Q: What does PBEsol give for Co3Ni3Cu2 (Pmm2)?
A: The formation energy is 0.08 eV per atom.

Task: estimate the RPBE result for a 2D form of GeS (strained +0.75% along both in-plane axes).
Answer: IP 5.06 eV

Q: What does LAK give for stannite-type Cu2ZnGeSe4 ((001) biaxial strain, ε_∥ = +3%, ε_⊥ = 0) (remark: doubtful: the gap is so narrow that the bands may be crossed or inverted)?
A: The calculated smallest direct gap is 0.144 eV.
In the lab, unstrained Cu2ZnGeSe4 (I-4) shows a band gap of 1.38 eV (powder, diffuse reflectance).

Task: estimate the PBEsol result for SiGe15 (P3m1) (+2% biaxial strain parallel to (0001)).
Answer: cell volume per atom 23.5 Å^3/atom